According to r2SCAN meta-GGA, In$_{2}$GaAlS$_{5}$O (Cm, #8) (uniaxial strain ∥ [010]: -3.6%, transverse dimensions constant) has a calculated energy gap of 0.93 eV.

At the GGA-PBE level, YZnIn (Imma, #74) (uniaxially strained by +3% along [010]) shows a calculated energy gap of 0.00 eV.

According to SCAN, AgInBi$_{2}$ (P$\bar{6}$m2, #187) has a calculated energy gap of 0.00 eV.

According to r2SCAN meta-GGA, ScInN$_{2}$ (P3m1, #156) (-1% biaxial strain parallel to (0001)) has a calculated energy gap of 1.80 eV.

According to GGA-PBEsol, HfTiN$_{2}$ (P4/mmm, #123) (+3% (001) biaxial strain, out-of-plane dimension fixed) has a calculated energy gap of 0.00 eV.

At the BLYP level, Zr$_{3}$Si$_{3}$N$_{8}$ (P$\bar{6}$, #174) shows a calculated energy gap of 2.19 eV.

According to GFN1-xTB (tight binding), NaCl-type AgI has a calculated energy gap of 1.70 eV. In the lab, AgI (wurtzite, P63mc) shows a band gap of 2.8 eV (300 K).

At the HSE06 hybrid DFT level, Ga3AlN4 (C2/m) shows a calculated energy gap of 2.64 eV. In the lab, Ga3AlN4 (alloy, P63mc) shows a band gap of 3.95 eV (film, 106 nm, 300 K, spectroscopic ellipsometry).